Computed values

| Compound | Symmetry | Case | Theory | Remark | Result | experiment |
|---|---|---|---|---|---|---|
| MgCdSn$_{4}$O$_{6}$ | Cm | neutral O monovacancy (next to 1 Cd, 1 Mg and 2 Sn), 36-atom cell | DD-PBE0 | - | calculated maximum gap around the Fermi energy 1.938 eV; calculated ε(lowest unoccupied) − ε(highest occupied) 1.938 eV | - |
| Cs$_{2}$Cd$_{2}$OSe$_{2}$ | C2/m | Se-site Br, 1 in 8 | PBEsol | - | calculated maximum gap around the Fermi energy 1.391 eV; calculated ε(lowest unoccupied) − ε(highest occupied) 0.000 eV | - |
| Sr2BeP2 | Cmc21 | neutral P-on-Be antisite, 30-atom cell | HSE06 | - | calculated maximum gap around the Fermi energy 0.621 eV; calculated ε(lowest unoccupied) − ε(highest occupied) 0.000 eV | - |
| Zn3SSeTe | Pm | - | PBEsol | - | calculated maximum gap around the Fermi energy 0.924 eV; calculated ε(lowest unoccupied) − ε(highest occupied) 0.924 eV | - |
| perovskite CaTiO$_{3}$ | Pnma | Ti-site vanadium, 1 in 8 | HSE06 | doubtful | calculated maximum gap around the Fermi energy 2.538 eV | undoped CaTiO3 (Pnma): band gap 3.6 eV (approximate) |
| Sb2OSSe | C2/m | - | HSE06+D3(BJ) | - | calculated maximum gap around the Fermi energy 1.635 eV; calculated ε(lowest unoccupied) − ε(highest occupied) 1.635 eV | - |
| triclinic CuWO4 | P-1 | - | HSEsol | not the ground state; doubtful | calculated maximum gap around the Fermi energy 2.758 eV | band gap 2.3 eV (triclinic, wolframite-related, 300 K, optical absorption) |
| barium lanthanum ruthenium oxide (Ba₂LaRuO₆) | R3̄ | Ta substitutional on Ba (TaBa), 1 in every 6 substituted | r2SCAN | doubtful: the moment doesn't fit the electron count, so bands are partly filled on this k-mesh | calculated maximum gap around the Fermi energy 0.925 eV; calculated ε(lowest unoccupied) − ε(highest occupied) 0.000 eV | - |
| RbLiCl$_{2}$ | P4/nmm | neutral native Li interstitial, 32-atom cell | HSE06 | - | calculated maximum gap around the Fermi energy 5.957 eV; calculated ε(lowest unoccupied) − ε(highest occupied) 0.000 eV | - |
| InGa$_{2}$P$_{2}$Sb | Cm | - | LDA | - | calculated maximum gap around the Fermi energy 0.241 eV; calculated ε(lowest unoccupied) − ε(highest occupied) 0.241 eV | - |
| ZnSiO$_{3}$ | Ibam | - | HISS | doubtful: a label or description may not fit the structure that was computed | calculated maximum gap around the Fermi energy 6.370 eV; calculated ε(lowest unoccupied) − ε(highest occupied) 6.370 eV | - |
| Mg6SSe5 | C2/m | P substituting for S, 1 in 4 | PBEsol | - | calculated maximum gap around the Fermi energy 1.651 eV; calculated ε(lowest unoccupied) − ε(highest occupied) 0.000 eV | - |
| In3Ga2P5 | Cm | Al substituting for In (site 1 of 3), 1 in 9 | PBEsol+D3(BJ) | - | calculated maximum gap around the Fermi energy 1.093 eV; calculated ε(lowest unoccupied) − ε(highest occupied) 1.093 eV | - |
| X1-Lu$_{2}$SiO$_{5}$ | - | Lu-site Nb (site 2 of 2), 1 in 8 | HSE06 | - | calculated maximum gap around the Fermi energy 3.082 eV; calculated ε(lowest unoccupied) − ε(highest occupied) 2.762 eV; total spin moment m$_{s}$ of the cell 2 Bohr magnetons | undoped Lu2SiO5 (C2/c): optical gap 6.6 eV (8 K) |
| Cd2Ge2P3As | C2 | C substituting for As, 1 in 4 | HSE06 | - | calculated maximum gap around the Fermi energy 1.420 eV; calculated ε(lowest unoccupied) − ε(highest occupied) 0.000 eV | - |
| Ga$_{6}$AlP$_{7}$ | I$\bar{4}$m2 | Ga-site In (site 1 of 3), 8.33% In | WC | - | calculated maximum gap around the Fermi energy 1.405 eV; calculated ε(lowest unoccupied) − ε(highest occupied) 1.405 eV | - |